{"formula": "zinc-blende boron phosphide", "sg": "F-43m", "xc": "PBE+D3", "remark": "without LO-TO splitting", "maximum zone-center phonon frequency (no LO-TO splitting) [cm^-1]": 822, "observed": "highest zone-centre phonon = 794 cm⁻¹ (zinc blende, 300 K, Raman scattering)"}
{"formula": "α-MoO3", "sg": "Pnma", "xc": "DFT-PBE", "remark": "it relaxed far from the starting structure; without LO-TO splitting", "maximum zone-center phonon frequency (no LO-TO splitting) [cm^-1]": 1024, "observed": "highest zone-centre phonon = 996 cm⁻¹ (orthorhombic alpha, 300 K, micro-Raman)"}
{"formula": "perovskite KCuF3", "sg": "I4/mcm", "xc": "r2SCAN+rVV10", "remark": "without LO-TO splitting", "maximum zone-center phonon frequency (no LO-TO splitting) [cm^-1]": 502}
{"formula": "YAG (Y3Al5O12)", "sg": "Ia-3d", "xc": "revPBE+D3", "remark": "without LO-TO splitting", "maximum zone-center phonon frequency (no LO-TO splitting) [cm^-1]": 852, "observed": "highest zone-centre phonon = 857 cm⁻¹ (garnet, powder, 300 K, Raman spectroscopy)"}
{"formula": "wittichenite (BiCu3S3)", "xc": "PET-OMat, harmonic, on a structure that the potential relaxed and DFT didn't", "remark": "without LO-TO splitting", "maximum zone-center phonon frequency (no LO-TO splitting) [cm^-1]": 334, "observed": "BiCu3S3 (P212121): highest zone-centre phonon = 331 cm⁻¹ (film, Raman)"}
{"formula": "Ti3AlC2", "sg": "P63/mmc", "xc": "OFR2", "remark": "without LO-TO splitting", "maximum zone-center phonon frequency (no LO-TO splitting) [cm^-1]": 667, "observed": "highest zone-centre phonon = 663 cm⁻¹ (by Raman scattering)"}
{"formula": "diamond cubic tin", "xc": "r2SCANh", "remark": "without LO-TO splitting", "maximum zone-center phonon frequency (no LO-TO splitting) [cm^-1]": 195, "observed": "Sn (alpha-Sn, diamond structure, Fd-3m): highest zone-centre phonon = 197 cm⁻¹ (film, Raman spectroscopy)"}
{"formula": "Mg3Al2Si3O12", "sg": "Ia-3d", "xc": "r2SCAN+rVV10", "remark": "without LO-TO splitting", "maximum zone-center phonon frequency (no LO-TO splitting) [cm^-1]": 1072}
{"formula": "zero-dimensional perovskite tetracesium lead hexabromide", "xc": "PBE+D3", "remark": "without LO-TO splitting", "maximum zone-center phonon frequency (no LO-TO splitting) [cm^-1]": 121, "observed": "Cs4PbBr6 (R-3c): highest zone-centre phonon = 126 cm⁻¹ (film, Raman spectroscopy)"}
{"formula": "rock-salt silver bromide", "xc": "OFR2", "remark": "without LO-TO splitting", "maximum zone-center phonon frequency (no LO-TO splitting) [cm^-1]": 88, "observed": "highest zone-centre phonon = 85 cm⁻¹ (25 K, far-infrared reflection)"}
{"formula": "Na2Ti3O7", "sg": "P21/m", "xc": "r2SCAN+D4", "remark": "without LO-TO splitting", "maximum zone-center phonon frequency (no LO-TO splitting) [cm^-1]": 915}
{"formula": "chalcopyrite silver gallium telluride", "xc": "vdW-DF-cx", "remark": "without LO-TO splitting", "maximum zone-center phonon frequency (no LO-TO splitting) [cm^-1]": 199}
{"formula": "cobalt triantimonide (CoSb3)", "sg": "Im-3", "xc": "DFT-HSE06", "remark": "without LO-TO splitting", "maximum zone-center phonon frequency (no LO-TO splitting) [cm^-1]": 283, "observed": "highest zone-centre phonon = 275 cm⁻¹ (skutterudite, infrared-active Fu mode, far-infrared reflection)"}
{"formula": "zinc selenide (ZnSe)", "xc": "optB86b-vdW", "remark": "without LO-TO splitting", "maximum zone-center phonon frequency (no LO-TO splitting) [cm^-1]": 202, "observed": "highest zone-centre phonon = 205 cm⁻¹ (zinc blende, powder, 300 K, Raman scattering)"}
{"formula": "Cu2SnS3", "sg": "Cc", "xc": "vdW-DF3-opt2", "remark": "without LO-TO splitting", "maximum zone-center phonon frequency (no LO-TO splitting) [cm^-1]": 336}
{"formula": "cassiterite (tin dioxide)", "xc": "B3LYP", "remark": "without LO-TO splitting", "maximum zone-center phonon frequency (no LO-TO splitting) [cm^-1]": 748, "observed": "highest zone-centre phonon = 776 cm⁻¹ (rutile, single crystal, B2g, Raman)"}
{"formula": "rock-salt europium selenide", "xc": "AM05", "remark": "without LO-TO splitting", "maximum zone-center phonon frequency (no LO-TO splitting) [cm^-1]": 147, "observed": "zone-centre TO phonon = 130 cm⁻¹ (cubic, 4.2 K, Raman scattering)"}
{"formula": "bismuth telluroiodide (BiTeI)", "sg": "P3m1", "xc": "PBE0", "remark": "without LO-TO splitting", "maximum zone-center phonon frequency (no LO-TO splitting) [cm^-1]": 154, "observed": "highest zone-centre phonon = 150 cm⁻¹ (trigonal layered ambient-pressure phase, single crystal, polarised Raman spectroscopy)"}
{"formula": "antimonselite (antimony selenide)", "xc": "SCAN", "remark": "without LO-TO splitting", "maximum zone-center phonon frequency (no LO-TO splitting) [cm^-1]": 224, "observed": "highest zone-centre phonon = 213.3 cm⁻¹ (orthorhombic Pbnm, single crystal, Raman spectroscopy)"}
{"formula": "mercurous chloride (HgCl)", "sg": "I4/mmm", "xc": "revPBE+D3", "remark": "without LO-TO splitting", "maximum zone-center phonon frequency (no LO-TO splitting) [cm^-1]": 260, "observed": "highest zone-centre phonon = 279 cm⁻¹ (Raman and infrared spectroscopy)"}
{"formula": "zirconium trisulfide (ZrS3)", "sg": "P2_1/m", "xc": "r2SCAN+D3", "remark": "without LO-TO splitting", "maximum zone-center phonon frequency (no LO-TO splitting) [cm^-1]": 541, "observed": "highest zone-centre phonon = 527 cm⁻¹ (298 K, Ag mode, Raman)"}
{"formula": "terbium manganite (TbMnO3)", "sg": "Pnma", "xc": "revPBE+D3", "remark": "without LO-TO splitting", "maximum zone-center phonon frequency (no LO-TO splitting) [cm^-1]": 625, "observed": "highest zone-centre phonon = 644.4 cm⁻¹ (orthorhombic perovskite, single crystal, 300 K, far-infrared reflectivity)"}
{"formula": "rock-salt KCl", "sg": "Fm-3m", "xc": "vdW-DF3-opt2", "remark": "without LO-TO splitting", "maximum zone-center phonon frequency (no LO-TO splitting) [cm^-1]": 152, "observed": "highest zone-centre phonon = 145.4 cm⁻¹"}
{"formula": "zirconium silicon sulfide (ZrSiS)", "sg": "P4/nmm", "xc": "PET-OMat, harmonic, on a structure that the potential relaxed and DFT didn't", "remark": "without LO-TO splitting", "maximum zone-center phonon frequency (no LO-TO splitting) [cm^-1]": 335, "observed": "highest zone-centre phonon = 347 cm⁻¹ (tetragonal PbFCl-type, single crystal, 300 K, Raman spectroscopy)"}